Computed values

Crystal; Space group; System; lab value; Method; Remark; Volume [Å³ per atom]
simple cubic Bi; -; -; Bi (R-3m): volume = 35.39 Å³/atom (diffraction); DFT-PBEsol; -; 33
CoCuIn2; Fm-3m, No. 225; -; -; PET-OMat-S (machine-learned potential); -; 16
ZrRuPtSi2; I-4m2, No. 119; -; -; PET-OMat-S (machine-learned potential); -; 16
HfSiC2; R3m, No. 160; -2% [0001] uniaxial strain; -; optB88-vdW; -; 13
AuCu3-type YIn3; Pm-3m; -3% biaxial strain in the (001) plane; unstrained YIn3 (Pm-3m): volume = 24.33 Å³/atom (diffraction); PET-OMat-S (machine-learned potential); -; 25
ordered CdS0.5Se0.5; P-4m2, No. 115; -; -; DFT-PBEsol; -; 26
AlB2-type VB2; P6/mmm; -; volume = 7.93 Å³/atom (295 K, diffraction); DFT (r2SCAN); -; 8
B2 ScAg; -; at p = 2.5 GPa; ScAg (Pm-3m) at ambient pressure: volume = 19.86 Å³/atom (diffraction); revPBE; -; 20
TiLi2Al; Fm-3m, No. 225; -; -; MACE-MPA-0 (machine-learned potential); -; 15
NiCuAl; I4mm, No. 107; -; -; PET-OMat-S (machine-learned potential); -; 12
Nowotny–Juza LiCdP; -; -; -; WC; -; 18
rutile MgF2; P42/mnm, No. 136; -; volume = 10.87 Å³/atom (diffraction); rSCAN; -; 11
LiAg; P-6m2, No. 187; -; LiAg (Pm-3m): volume = 15.90 Å³/atom (diffraction); DFT-PBEsol; -; 16
CaCd2Sb2; P-3m1, No. 164; -; volume = 28.44 Å³/atom (diffraction); DFT-PBE; -; 29
ZnGeN2; R-3m; -2.4% biaxial strain in the (0001) plane; unstrained ZnGeN2 (Pna21): volume = 11.40 Å³/atom (diffraction); PET-OMat-S (machine-learned potential); -; 9
CaGe2; I4/mmm, No. 139; -; -; MACE-MPA-0 (machine-learned potential); -; 25
AuAg2In; P-6m2, No. 187; -; -; PET-OMat-S (machine-learned potential); -; 19
TiMoCu2; P4mm; -; -; DFT (LDA); -; 13
bcc Rb; -; -; volume = 88.56 Å³/atom (90 K, diffraction); PET-OMat-S (machine-learned potential); -; 90
ordered Ba0.25Sr0.75O; Pm-3m, No. 221; -; -; PET-OMAD-S (machine-learned potential); -; 18
HfNbCN; P3m1, No. 156; -; -; DFT (r2SCAN); -; 11
cubic perovskite RbMgF3; Pm-3m; -; -; r2SCAN+D3(BJ); -; 13
BaCO3; R3m, No. 160; +4.5% [0001] uniaxial strain; unstrained BaCO3 (Pnma): volume = 15.19 Å³/atom (diffraction); DFT-PBE; -; 16
Y2C electride; -; -; volume = 22.71 Å³/atom (diffraction); r2SCAN+rVV10; -; 23
zinc-blende GaSb; F-43m; -; -; DFT-PBE; -; 30
cubic KTaO3; -; at p = 2 GPa; KTaO3 (Pm-3m) at ambient pressure: volume = 12.69 Å³/atom (298 K, diffraction); PET-OMAD-S (machine-learned potential); -; 13
RuNi; R-3m; -; -; DFT (r2SCAN); -; 12
TiTaC; R3m, No. 160; -; -; DFT (r2SCAN); -; 14
B2 MgAg; Pm-3m; +3% biaxial strain in the (001) plane; unstrained MgAg (Pm-3m): volume = 16.85 Å³/atom (diffraction); PBE+D3(BJ); doubtful: the k-mesh, or the interpolation on it, may be too coarse; 18
β′-AgCd; -; -; volume = 18.46 Å³/atom (diffraction); DFT (r2SCAN); -; 19
rock-salt CaTe; Fm-3m, No. 225; biaxially strained by +1% in the (001) plane; unstrained CaTe (Fm-3m): volume = 31.93 Å³/atom (diffraction); PET-OMat-S (machine-learned potential); -; 33
TlBiSe2; R-3m, No. 166; -; -; optB88-vdW; -; 31